PBEsol gives B2 ScRu (ε_[110] = -1.5%, uniaxial) a volume of 15.8 Å³ per atom. As measured, unstrained ScRu (Pm-3m) has a volume of 16.43 Å³/atom (diffraction).
PBE gives Na₂Ti₂Sb₂O [I4/mmm] ((001) biaxial strain, ε = -1.2%) a volume of 20.5 Å³ per atom. Measurements on unstrained Na2Ti2Sb2O (I4/mmm) find a volume of 20.40 Å³/atom (diffraction).
PBE predicts that zinc-blende TiSb has a volume of 30.6 Å³ per atom. Measurements on TiSb (P63/mmc) find a volume of 22.91 Å³/atom (diffraction).
MACE-MPA-0 (machine-learned potential) gives Na3AsS4 [P-421c] (-1.2% biaxial strain in the (100) plane) a volume of 22.3 Å³ per atom.
SevenNet-l3i5 (machine-learned potential) predicts that TiTaMo₆ [P4/mmm] (ε_[100] = +3%, uniaxial) has a volume of 16.2 Å³ per atom.
PBEsol gives BaAl₂ [Fd3̄m] a volume of 24.6 Å³ per atom.
PBEsol predicts that CoNiSi₄ [I4₁/amd] has a volume of 12.6 Å³ per atom.
LDA gives 1T-SnSSe a volume of 23.0 Å³ per atom.
PBEsol predicts that ReMoO₆ [P4mm] has a volume of 13.5 Å³ per atom.
PBE gives TaTiO₄ [Cmmm] a volume of 11.5 Å³ per atom.
PBE+D3(BJ) gives ordered W₀.₅Mo₀.₅Se₀.₂₅Te₁.₇₅ [Pm] ((001) biaxial strain, ε = -2%) a volume of 23.8 Å³ per atom.
PBE predicts that LaFe4Sb12 [Im-3] has a volume of 22.9 Å³ per atom.
CHGNet 0.3.0 (machine-learned potential) gives CsCl-type FeAl (at a pressure of 7.5 GPa) a volume of 11.3 Å³ per atom. In the lab, FeAl (Pm-3m) at ambient pressure shows a volume of 12.32 Å³/atom (diffraction).
PET-OMAD-S (machine-learned potential) gives SnHfO3 [Pm-3m] a volume of 13.7 Å³ per atom.
PBEsol gives paraelectric hexagonal YMnO₃ [P6₃/mmc] (collinear AFM, moments changing sign from one (0001) plane to the next) a volume of 12.3 Å³ per atom. As measured, YMnO3 (P63cm) has a volume of 12.49 Å³/atom (diffraction).
PBEsol predicts that Al₃P₂As [P3m1] has a volume of 21.2 Å³ per atom.
optB88-vdW predicts that HfSn₃O₆ [P4/mmm] (at a pressure of 2 GPa) has a volume of 13.9 Å³ per atom.
GFN1-xTB (tight binding) predicts that ordered InAs₀.₇₅P₀.₂₅ [P4̄3m] ((001) biaxial strain, ε = +0.8%) has a volume of 27.8 Å³ per atom.
PET-OMat-S (machine-learned potential) predicts that TiMoN2 [P-6] has a volume of 10.5 Å³ per atom.
SevenNet-l3i5+D3(BJ) (machine-learned potential) predicts that alpha-Ga2O3 [R-3c] (at 1.5 GPa) has a volume of 9.8 Å³ per atom. Measurements on Ga2O3 (C2/m) at ambient pressure find a volume of 10.44 Å³/atom (273 K, diffraction).
MACE-MPA-0 (machine-learned potential) predicts that Ba₂ZrSnO₆ [P4/mmm] (ε_[110] = +2%, uniaxial) has a volume of 15.2 Å³ per atom.
PBE+U gives BaPbTi₂O₆ [I4mm] a volume of 13.9 Å³ per atom.
PBE gives breithauptite (NiSb) [P63/mmc] a volume of 17.7 Å³ per atom. As measured, NiSb (P63/mmc) has a volume of 17.28 Å³/atom (diffraction).
PBEsol gives Fe₂PtNi₉ [Cmmm] (ε_[100] = -0.8%, uniaxial) a volume of 10.9 Å³ per atom.